{"formula": "Mg2Y2Cu", "sg": "#72", "xc": "r2SCAN", "cell length a [Å]": 6.428, "b [Å]": 13.64, "c lattice constant [Å]": 5.515, "crystal density [g/cm³]": 3.984, "average nearest-neighbor distance ⟨dNN⟩ [Å]": 2.841, "shortest interatomic contact [Å]": 2.757}
{"formula": "Ca2MoN3", "sg": "#2", "xc": "HSE06", "cell length a [Å]": 5.776, "b [Å]": 5.913, "c lattice constant [Å]": 6.490, "crystal density [g/cm³]": 4.014, "average nearest-neighbor distance ⟨dNN⟩ [Å]": 2.024, "shortest interatomic contact [Å]": 1.793}
{"formula": "Hf2TiGa2", "sg": "P4/mbm", "case": "Si substituting for Ga, 1 in 12", "xc": "r2SCAN", "cell length a [Å]": 6.972, "c lattice constant [Å]": 3.758, "mean dopant–neighbour distance over the 9 closest atoms [Å]": 2.723, "relative change in volume per atom [%]": -0.628}
{"formula": "Mg2TiSn", "sg": "#123", "case": "In dopant on a Mg site, 1 in 16", "xc": "r2SCAN", "cell length a [Å]": 4.238, "c lattice constant [Å]": 4.410, "mean dopant–neighbour distance over the 12 closest atoms [Å]": 3.046, "relative change in volume per atom [%]": 0.339}
{"formula": "Ta2NbAl9", "sg": "I4/mmm", "case": "Si substituting for Al (site 4 of 4), 1 in 36", "xc": "r2SCAN", "cell length a [Å]": 3.828, "c lattice constant [Å]": 25.59, "mean dopant–neighbour distance over the 12 closest atoms [Å]": 2.804, "relative change in volume per atom [%]": -0.353}
{"formula": "ErCuPb", "sg": "P63mc", "xc": "PBEsol", "cell length a [Å]": 4.549, "c lattice constant [Å]": 7.325, "crystal density [g/cm³]": 11.08, "average nearest-neighbor distance ⟨dNN⟩ [Å]": 2.786, "shortest interatomic contact [Å]": 2.705}
{"formula": "Ag5Sn", "sg": "#155", "case": "Cu dopant on an Ag site (next to 10 Ag and 2 Sn), 1 in 20", "xc": "r2SCAN", "cell length a [Å]": 5.100, "c lattice constant [Å]": 14.41, "mean dopant–neighbour distance over the 12 closest atoms [Å]": 2.899, "relative change in volume per atom [%]": -1.229}
{"formula": "W2TiMoSe8", "sg": "#8", "xc": "r²SCAN+D3(BJ)", "cell length a [Å]": 26.44, "b [Å]": 3.328, "c lattice constant [Å]": 5.811}
{"formula": "ScVO3", "sg": "Pnma", "xc": "r2SCAN", "cell length a [Å]": 5.459, "b [Å]": 7.400, "c lattice constant [Å]": 5.041, "lab value": "a = 5.401, b = 7.501, c = 5.071 Å (295 K, on the paper's own axes)"}
{"formula": "Rh3CoNi3Al7", "sg": "P1", "xc": "r2SCAN", "cell length a [Å]": 4.165, "b [Å]": 5.069, "c lattice constant [Å]": 8.724}
{"formula": "GeCr2VSe6", "sg": "R3", "xc": "PBEsol", "cell length a [Å]": 6.394, "c lattice constant [Å]": 16.85, "crystal density [g/cm³]": 5.856, "average nearest-neighbor distance ⟨dNN⟩ [Å]": 2.489, "average distance from Se to its 4 nearest neighbors [Å]": 2.537}
{"formula": "YPd8Ga4", "sg": "#12", "case": "Hg dopant on a Ga site, 1 in 8", "xc": "r2SCAN", "cell length a [Å]": 10.28, "b [Å]": 8.823, "c lattice constant [Å]": 5.358, "mean dopant–neighbour distance over the 10 closest atoms [Å]": 2.733, "relative change in volume per atom [%]": 2.007}
{"formula": "BaMnFeAs2", "sg": "#119", "xc": "r2SCAN", "cell length a [Å]": 4.162, "c lattice constant [Å]": 12.88}
{"formula": "Ge3Sn2C3", "sg": "Fmm2", "xc": "r2SCAN", "cell length a [Å]": 7.245, "b [Å]": 7.148, "c lattice constant [Å]": 10.15, "crystal density [g/cm³]": 6.206, "average nearest-neighbor distance ⟨dNN⟩ [Å]": 2.124, "average distance from Sn to its 3 nearest neighbors [Å]": 2.218}
{"formula": "Y3RhIn2Al3", "sg": "#189", "xc": "r2SCAN", "cell length a [Å]": 7.173, "c lattice constant [Å]": 4.406, "crystal density [g/cm³]": 5.753, "average nearest-neighbor distance ⟨dNN⟩ [Å]": 2.800, "shortest interatomic contact [Å]": 2.713}
{"formula": "BaZn2Bi2", "sg": "#164", "case": "Cd dopant on a Zn site, 1 in 12", "xc": "r2SCAN", "cell length a [Å]": 4.730, "c lattice constant [Å]": 8.122, "mean dopant–neighbour distance over the 4 closest atoms [Å]": 2.942, "relative change in volume per atom [%]": 1.021}
{"formula": "Ti2NbVO8", "sg": "#71", "case": "Zr dopant on a Ti site, 1 in 8", "xc": "r2SCAN", "cell length a [Å]": 6.015, "b [Å]": 6.559, "c lattice constant [Å]": 6.611, "mean dopant–neighbour distance over the 6 closest atoms [Å]": 2.080, "relative change in volume per atom [%]": 1.484}
{"formula": "MnCoO4", "sg": "#74", "xc": "r2SCAN", "cell length a [Å]": 5.576, "b [Å]": 5.714, "c lattice constant [Å]": 7.872, "crystal density [g/cm³]": 4.711, "average nearest-neighbor distance ⟨dNN⟩ [Å]": 1.869, "shortest interatomic contact [Å]": 1.862}
{"formula": "Ta4W3", "sg": "#69", "xc": "r2SCAN", "cell length a [Å]": 4.558, "b [Å]": 4.559, "c lattice constant [Å]": 22.96, "crystal density [g/cm³]": 17.75, "average nearest-neighbor distance ⟨dNN⟩ [Å]": 2.780, "average distance from Ta to its 14 nearest neighbors [Å]": 3.006}
{"formula": "Zr3AlC", "sg": "#63", "xc": "r2SCAN", "cell length a [Å]": 3.409, "b [Å]": 11.67, "c lattice constant [Å]": 9.151, "crystal density [g/cm³]": 5.705, "average nearest-neighbor distance ⟨dNN⟩ [Å]": 2.434, "average distance from Zr to its 2 nearest neighbors [Å]": 2.313}
{"formula": "Ga4PAs2Sb", "sg": "I-4", "xc": "HSE06", "cell length a [Å]": 5.737, "c lattice constant [Å]": 11.46, "crystal density [g/cm³]": 5.119, "average nearest-neighbor distance ⟨dNN⟩ [Å]": 2.443, "average distance from Ga to its 4 nearest neighbors [Å]": 2.486}
{"formula": "Pb2Sn2S2TeSe", "sg": "C2/m", "xc": "r2SCAN", "cell length a [Å]": 27.71, "b [Å]": 4.302, "c lattice constant [Å]": 7.752, "conventional unit cell angle β [degrees]": 95.51}
{"formula": "NbMoS2Se2", "sg": "#187", "xc": "r²SCAN+D3(BJ)", "cell length a [Å]": 3.318, "c lattice constant [Å]": 12.51}
{"formula": "Nb5Mo", "sg": "P4/mmm", "case": "Mn substituting for Nb (site 1 of 3), 1 in 20", "xc": "r2SCAN", "cell length a [Å]": 3.242, "c lattice constant [Å]": 9.837, "mean dopant–neighbour distance over the 8 closest atoms [Å]": 2.754, "relative change in volume per atom [%]": -1.723}